Computed values

Compound & Symmetry & System & Method & Remark & Formation energy [eV/atom] & measured \\
\hline
InAgSeS & I2$_{1}$2$_{1}$2$_{1}$, orthorhombic & - & PET-OMat-S+D3(BJ) (machine-learned potential) & - & -0.42 & - \\
Sc6InN7 & R-3m & - & DFT-LDA & - & -2.05 & - \\
Al$_{2}$AgTi & P4/mmm, tetragonal & - & DFT-LDA & - & -0.35 & - \\
BiTaO4 & I41/amd & - & DFT-LDA & doubtful: it includes the strain energy of another functional's geometry & -2.37 & - \\
NiCo$_{2}$Si$_{6}$ & Cmcm, orthorhombic & - & DFT (PBEsol) & - & -0.54 & - \\
WTiO$_{5}$ & Amm2, orthorhombic & - & LAK & doubtful: it includes the strain energy of another functional's geometry & -2.72 & - \\
Zn$_{2}$RbBO$_{3}$Cl$_{2}$ & R32, rhombohedral & - & DFT (r2SCAN) & - & -2.06 & - \\
InAl$_{2}$As$_{2}$Bi & P3m1, trigonal & - & PET-OMAD-S (machine-learned potential) & - & -0.15 & - \\
MnGa2SiO6 & P-6m2 & - & DFT (PBE) & doubtful: it includes the strain energy of another functional's geometry & -1.71 & - \\
CuBiCl4 & Cmmm & - & DFT (r2SCAN) & - & -0.90 & - \\
HfLi$_{5}$P$_{3}$ & C2/c, monoclinic & - & DFT (PBE) & - & -0.82 & - \\
GaAl2P2N & Imm2 & - & PET-OMat-S (machine-learned potential) & - & -0.51 & - \\
NaBr & P6$_{3}$/mmc, hexagonal & wurtzite starting geometry & revPBE & - & -1.69 & NaBr (Fm-3m): formation enthalpy = -361 kJ/mol (compiled standard enthalpy) \\
SnGaAg$_{2}$ & P-6m2, hexagonal & - & PET-MAD-S 1.6 (machine-learned potential) & - & 0.12 & - \\
InPtBa & P-6m2, hexagonal & - & PET-MAD-S 1.6 (machine-learned potential) & - & -0.79 & - \\
NbSnGe$_{2}$ & P3m1, trigonal & - & PET-OMAD-S (machine-learned potential) & - & 0.52 & - \\
ReSTe & Pm & - & DFT (r2SCAN) & doubtful: it includes the strain energy of another functional's geometry & -0.17 & - \\
GeMo3C3Sn & P3m1 & - & DFT (r2SCAN) & doubtful: it includes the strain energy of another functional's geometry & 0.36 & - \\
PdPt$_{6}$Li & P4/mmm, tetragonal & - & DFT (PBEsol) & - & -0.21 & - \\
TiBi$_{2}$SrO$_{6}$ & R32, rhombohedral & - & LAK & - & -2.10 & - \\
Hf$_{2}$ScAlO$_{7}$ & C2, monoclinic & - & MACE-MPA-0+D3(BJ) (machine-learned potential) & - & -3.53 & - \\
B2 MgAg & Pm-3m, cubic & - & DFT (PBE) & - & -0.25 & formation enthalpy = -37 kJ/mol \\
TaBiSr$_{2}$O$_{6}$ & P4/mmm, tetragonal & - & DFT (PBEsol) & - & -2.51 & - \\
ZnSnTe$_{2}$ & P-4m2, tetragonal & - & PET-MAD-S 1.6 (machine-learned potential) & - & -0.21 & - \\
ZrHfO4 & Pmmn & - & DFT (PBE) & doubtful: it includes the strain energy of another functional's geometry & -3.49 & - \\
NaAgF$_{2}$ & R-3m, rhombohedral & - & PET-MAD-S 1.6 (machine-learned potential) & - & -2.07 & - \\
ZrSi$_{2}$N$_{4}$ & Pm, monoclinic & - & DFT-LDA & doubtful: it includes the strain energy of another functional's geometry & -1.34 & - \\
Re$_{2}$SSe$_{3}$ & P-3m1, trigonal & - & DFT (r2SCAN) & doubtful: it includes the strain energy of another functional's geometry & -0.15 & - \\
Hg$_{3}$MgO$_{4}$ & Pm, monoclinic & - & DFT (PBEsol) & - & -0.83 & - \\
HfSnGe$_{2}$ & R3m, rhombohedral & - & LAK & - & 0.24 & - \\
AgRbCsSbCl$_{6}$ & F-43m, cubic & - & DFT-LDA & doubtful: it includes the strain energy of another functional's geometry & -1.43 & - \\
OsK$_{2}$Cl$_{3}$Br$_{3}$ & Fmm2, orthorhombic & - & MACE-MPA-0 (machine-learned potential) & - & -1.17 & - \\